We ran r²SCAN on ordered Zr₀.₅Hf₀.₅WSi₂ (space group Pmm2) (at a pressure of 4 GPa) and found that its a-axis length is 3.222 angstrom, its cell parameter along the b axis is 7.852 angstrom, its c-axis lattice parameter is 5.032 angstrom, its crystallographic density D_x is 9.777 g/cm3 and its mean nearest-neighbor separation is 2.575 angstrom.
When B₆N₅As (space group Cm) is calculated with PET-MAD-S 1.6 (machine-learned potential), the average volume per atom is 7.0 Å³ per atom.
We ran RPBE on PtPd₄RuSi₃ (space group Pm) and found that its ΔE_f is -0.54 eV atom⁻¹.
When Nb₂TiTaO₈ (space group Pmmm) is calculated with GGA-PBEsol, the average volume per atom is 11.4 Å³ per atom.
We ran GGA-PBE on Ge (space group I4/mmm) (remark: doubtful) and found that its Hill-averaged shear modulus G_H is 31.96 GPa, its Young's modulus (Voigt–Reuss–Hill average) is 77.53 GPa, its elastic stiffness constant C11 is 88.93 GPa, its elastic stiffness constant C12 is 31.18 GPa, its elastic stiffness constant C13 is 16.42 GPa and its elastic stiffness constant C33 is 99.62 GPa. Experimentally, Ge (Fd-3m) has a shear modulus of 54.5 GPa (isotropic aggregate from single-crystal elastic data) and a Young's modulus of 141 GPa (orientation average).
When Ni₄AgCuBi₂ (space group Pm) is calculated with GGA-PBEsol, the average distance from the Bi site to its 12 nearest neighbors is 3.047 angstrom.
We ran GGA-PBE on NbRuCo₂ (space group Pmm2) (+0.5% [100] uniaxial strain) and found that its average volume per atom is 13.0 Å³ per atom.
When Ag₃Bi₂ (space group P3̄m1) is calculated with PET-OMAD-S (machine-learned potential), the Hill-averaged shear modulus G_H is 7.12 GPa, the Young's modulus (Voigt–Reuss–Hill average) is 20.68 GPa, the elastic stiffness constant C11 is 87.28 GPa, the elastic stiffness constant C12 is 72.10 GPa, the elastic stiffness constant C13 is 56.60 GPa and the elastic stiffness constant C33 is 95.54 GPa.
We ran PBE0@PBE on an atomically thin sheet of GeSb₂SeTe₃ (uniaxial strain of +3.6% in the sheet plane, transverse to the shortest primitive vector, no Poisson relaxation) (remark: doubtful) and found that its electron affinity χ is 4.98 eV.
When wurtzite InSb is calculated with PBEsol+D3(BJ), the average volume per atom is 33.2 Å³ per atom. In experiments on InSb (F-43m), the volume is 33.98 Å³/atom (diffraction).
We ran RPBE on Rh₂NiCu₂Al₅ (space group C2/m) (-0.8% [010] uniaxial strain) and found that its calculated VBM–CBM gap is 0.00 eV.
We ran GGA-PBEsol on TiW (space group Cmmm) (+3% axial strain along [010] at fixed cross-section) and found that its near-Fermi-level density of states (DOS, window half-width ≈ 0.2 eV) is 1.351 states/eV per atom, its mean magnitude of the group velocity on the Fermi surface is 4.069 10⁵ m/s, its strain energy E_s is 13.82 meV/atom and its uniaxial stress (+ tensile, − compressive) is 9.211 GPa.
We ran LDA on ordered CuIn₀.₅Ga₀.₅Se₂ (space group I4̄) (+1% equibiaxial strain in (001)) and found that its strain energy E_s is 1.011 meV/atom and its average in-plane normal stress (+ tensile, − compressive) is 0.716 GPa.
When ZrPdNi2Si4 (space group Pm) is calculated with GGA-PBEsol, the near-Fermi-level density of states (DOS, window half-width ≈ 0.4 eV) is 0.423 states/eV per atom.
We ran LDA on SnTe₂ (space group Fd3̄m) (+3% equibiaxial strain in (001), other strain components zero) and found that its near-Fermi-level density of states (DOS, window half-width ≈ 0.4 eV) is 0.656 states/eV per atom and its average in-plane normal stress (+ tensile, − compressive) is 1.660 GPa.
We ran GGA-PBEsol on an atomically thin sheet of ordered Sn₀.₅Ge₀.₅S₂ and found that its electron affinity χ is 5.54 eV.
When W₃ReS₆Se₂ (space group P3m1) is calculated with LDA, the near-Fermi-level density of states (DOS, window half-width ≈ 0.4 eV) is 0.252 states/eV per atom and the maximum atom-resolved spin moment is 0.001 Bohr magnetons.
We ran PET-OMat-S (machine-learned potential) on Ta₂NbN₃ (space group P6̄2c) and found that its ΔE_f is -1.14 eV atom⁻¹.
When La₂TiBiO₆ (space group P4/mmm) is calculated with GGA-PBE, the ΔE_f is -2.31 eV atom⁻¹.
We ran GGA-PBE on an atomically thin sheet of BiSbSeTe₂ (remark: doubtful) and found that its electron affinity χ is 4.34 eV.
We ran SCAN on LuPtNiSi₂ (space group I4mm) (remark: doubtful: it includes the strain energy of another functional's geometry) and found that its ΔE_f is -0.93 eV atom⁻¹.
When ordered Na₁.₅Li₁.₅Bi (space group P3m1) is calculated with revPBE (remark: doubtful: it includes the strain energy of another functional's geometry), the ΔE_f is -0.40 eV atom⁻¹.
We ran r²SCAN on B1 PbS (+2.4% axial strain along [001] at fixed cross-section) and found that its conduction-band effective mass is 0.18 m0. As measured, unstrained PbS (Fm-3m) has an electron mass of 0.1 m_e.
When GeSi7 (space group P-43m) (-1.2% biaxial strain in the (001) plane) is calculated with GFN1-xTB (tight binding), the average volume per atom is 22.0 Å³ per atom.
When Ba₂RuSnO₆ (space group P4/mmm) is calculated with r²SCAN, the calculated VBM–CBM gap is 0.00 eV.
When CaO₂ (space group I4/mmm) is calculated with GW (G0W0@PBE), the calculated VBM–CBM gap is 5.75 eV.
We ran r²SCAN on Pd2Si (space group P63/mmc) (at 6 GPa) and found that its a-axis length is 4.142 angstrom, its c-axis lattice parameter is 5.538 angstrom, its crystallographic density D_x is 9.722 g/cm3, its mean nearest-neighbor separation is 2.516 angstrom, its shortest bond length from Pd to its first coordination sphere is 2.392 angstrom and its maximum first-shell bond length around palladium is 2.769 angstrom. In the lab, Pd2Si (hexagonal, large cell, P-62m) at ambient pressure shows a density of 9.46 g/cm³.
When MnZnO₂ (space group P3m1) (-3% equibiaxial strain in (0001)) is calculated with GGA-PBEsol, the calculated VBM–CBM gap is 0.00 eV.
We ran rigid-ion Morse (force field) on ordered Zr₀.₅Ti₀.₅O₂ (space group Cmmm) (+1% equibiaxial strain in (001)) and found that its strain energy E_s is 3.295 meV/atom and its average in-plane normal stress (+ tensile, − compressive) is 4.486 GPa.
We ran r²SCAN on YRu₂P₂ (space group I4/mmm) (+2% axial strain along [001] at fixed cross-section) and found that its mean nearest-neighbor separation is 2.495 angstrom, its shortest bond length from Ru to its first coordination sphere is 2.341 angstrom and its maximum first-shell bond length around ruthenium is 2.341 angstrom.
We ran GGA-PBE on Ti₅Al₂C₃ (space group R3̄m) and found that its near-Fermi-level density of states (DOS, window half-width ≈ 0.2 eV) is 0.333 states/eV per atom.
When ordered SrZr₀.₅Hf₀.₅O₃ (space group P4/mmm) is calculated with GGA-PBEsol, the ΔE_f is -3.42 eV atom⁻¹.